EAM (force field) predicts that FeMo7 in Im-3m has a polycrystalline longitudinal sound velocity of 6.254 km/s, an aggregate shear-wave velocity VS of 3.419 km/s and a Debye temperature from elastic constants of 458.3 K. PET-OMat-S (machine-learned potential) gives Ir3RhAl4 in Im-3m a polycrystalline longitudinal sound velocity of 5.423 km/s, an aggregate shear-wave velocity VS of 2.894 km/s and a Debye temperature from elastic constants of 402.8 K. PET-MAD-S 1.6 (machine-learned potential) predicts that cubic HfO2 has a polycrystalline longitudinal sound velocity of 6.262 km/s, an aggregate shear-wave velocity VS of 3.288 km/s and a Debye temperature from elastic constants of 496.0 K. When HfO2 (P21/c) is measured, the Debye temperature is 484 K (polycrystal, from elastic constants, from sonic-resonance elastic moduli). MACE-MPA-0 (machine-learned potential) gives Tl2LiScF6 in Fm-3m (pressure: 6 GPa) a polycrystalline longitudinal sound velocity of 3.800 km/s, an aggregate shear-wave velocity VS of 1.914 km/s and a Debye temperature from elastic constants of 266.4 K. PET-OMat-S (machine-learned potential) gives B20 RhSi a polycrystalline longitudinal sound velocity of 6.241 km/s, an aggregate shear-wave velocity VS of 3.161 km/s and a Debye temperature from elastic constants of 447.3 K. PET-OMat-S (machine-learned potential) predicts that TiNiSi in F-43m has a polycrystalline longitudinal sound velocity of 7.088 km/s, an aggregate shear-wave velocity VS of 4.178 km/s and a Debye temperature from elastic constants of 565.9 K. PBE predicts that cubic perovskite CsHgCl3 has a polycrystalline longitudinal sound velocity of 3.007 km/s, an aggregate shear-wave velocity VS of 1.474 km/s and a Debye temperature from elastic constants of 156.1 K. SevenNet-l3i5 (machine-learned potential) predicts that In4SbP3 in P-43m (on the lattice of In4SbAs3) has a polycrystalline longitudinal sound velocity of 3.864 km/s, an aggregate shear-wave velocity VS of 2.370 km/s and a Debye temperature from elastic constants of 247.3 K. PET-OMat-S (machine-learned potential) predicts that VO2 in Fm-3m has a polycrystalline longitudinal sound velocity of 9.395 km/s, an aggregate shear-wave velocity VS of 5.149 km/s and a Debye temperature from elastic constants of 814.2 K. In the lab, VO2 (P21/c) shows a Debye temperature of 750 K. SevenNet-l3i5+D3(BJ) (machine-learned potential) predicts that TiSiO4 in F-43m has a polycrystalline longitudinal sound velocity of 8.612 km/s, an aggregate shear-wave velocity VS of 3.556 km/s and a Debye temperature from elastic constants of 435.4 K. MACE-MPA-0 (machine-learned potential) predicts that B1 HgS (constrained to the CdS lattice) has a polycrystalline longitudinal sound velocity of 3.522 km/s, an aggregate shear-wave velocity VS of 1.557 km/s and a Debye temperature from elastic constants of 190.1 K. When unstrained HgS (cinnabar, P3121) is measured, the longitudinal speed of sound is 2.4 km/s and the transverse speed of sound is 1.27 km/s. When unstrained HgS (phase not stated) is measured, the Debye temperature is 152 K (calorimetric, extrapolated to 0 K). rev-vdW-DF2 gives Cu (remark: doubtful) a polycrystalline longitudinal sound velocity of 5.067 km/s, an aggregate shear-wave velocity VS of 2.471 km/s and a Debye temperature from elastic constants of 365.9 K. In experiments on it, the longitudinal speed of sound is 4660 m/s, or 4.66 km/s (ultrasonic), the transverse speed of sound is 2.325 km/s (polycrystal, 295 K) and the Debye temperature is 315 K (fcc, mean value). PET-OMAD-S (machine-learned potential) predicts that NbC in Fm-3m (constrained to the VC lattice) has a polycrystalline longitudinal sound velocity of 10.63 km/s, an aggregate shear-wave velocity VS of 5.240 km/s and a Debye temperature from elastic constants of 851.0 K. Experiment gives unstrained NbC (NaCl type, Fm-3m) a Debye temperature of 761 K (calorimetric). PET-OMat-S (machine-learned potential) gives cubic BaTiO3 a polycrystalline longitudinal sound velocity of 7.123 km/s, an aggregate shear-wave velocity VS of 4.203 km/s and a Debye temperature from elastic constants of 587.8 K. As measured, BaTiO3 (P4mm) has a longitudinal speed of sound of 5.64 km/s and a transverse speed of sound of 3160 m/s (298 K, poled ceramic, constant D). PBEsol gives Pt in Fm-3m a polycrystalline longitudinal sound velocity of 4.200 km/s, an aggregate shear-wave velocity VS of 1.774 km/s and a Debye temperature from elastic constants of 242.1 K. Measurements on it find a longitudinal speed of sound of 3.96 km/s (polycrystal, 293 K), a transverse speed of sound of 1730 m/s (293 K) and a Debye temperature of 225 K (fcc, 298 K). AM05 gives antifluorite Mg2Sn a polycrystalline longitudinal sound velocity of 4.682 km/s, an aggregate shear-wave velocity VS of 2.729 km/s and a Debye temperature from elastic constants of 304.8 K. Measurements on it find a Debye temperature of 240 K.